Task: estimate the r2SCAN+D3(BJ) result for Sc2Li [P2_1/m].
Answer: V/N 22.0 Å³/atom

Q: What does PET-OMAD-S (machine-learned potential) give for SnPb3 [Pm-3m]?
A: The G_VRH is 9.07 GPa, the Young's modulus (Voigt–Reuss–Hill average) is 25.42 GPa, the highest Γ-point phonon frequency of the simulation cell is 67.59 cm-1, the alloy formation energy referenced to the Fm-3m phases of lead and tin is 4.854 meV per atom, the Poisson's ratio (Hill) is 0.401 and the longitudinal wave velocity of the polycrystalline aggregate is 2.283 km/s.

Task: estimate the r2SCAN result for V2Al3 [C2/m] (-2% [001] uniaxial strain).
Answer: calculated bandgap energy 0.00 eV

Task: estimate the HSE06 result for NbPt2 [Immm] ((001) in-plane biaxial strain of -1.6%) (remark: without LO-TO splitting).
Answer: highest Γ-point phonon frequency 214 cm-1

Q: What does PBEsol give for trigonal BaSi2 (at 2 GPa)?
A: The C33 is 88.23 GPa, the C44 is 60.31 GPa, the Poisson's ratio (Hill) is 0.233, the longitudinal wave velocity of the polycrystalline aggregate is 5.253 km/s, the shear sound speed (polycrystalline) is 3.099 km/s and the θ_D from the mean sound velocity is 356.2 K.
In experiments on BaSi2 (Pnma) at ambient pressure, the longitudinal speed of sound is 4.1 km/s (measured sound velocity) and the Debye temperature is 260 K.

Task: estimate the PBEsol result for Ca6SeTeS4 [C2].
Answer: bulk modulus B 55 GPa

Task: estimate the r2SCAN result for Ca3GeN3 [R-3].
Answer: V/N 16.1 Å³/atom

Q: What does PET-OMat-S (machine-learned potential) give for ordered Ta0.5Nb2.5Fe [I4/mmm]?
A: The V/N is 16.5 Å³/atom.

Q: What does MACE-MPA-0+D3(BJ) (machine-learned potential) give for HfZr2S3Se3 [P3m1]?
A: The formation energy per atom is -1.52 eV per atom.

Q: What does r2SCAN give for cubic double perovskite Ba2ZnWO6?
A: The formation energy per atom is -2.70 eV per atom.

Q: What does HSE12s give for ordered Ge0.25Si0.75 [R-3] ((0001) in-plane biaxial strain of +1%)?
A: The density of states within about 0.2 eV of the Fermi energy is 0.038 states/eV per atom.

Q: What does r2SCAN+D4 give for In2Al3As2Sb3 [R3m]?
A: The harmonic average of the effective mass of holes over crystal directions is 0.152 mₑ.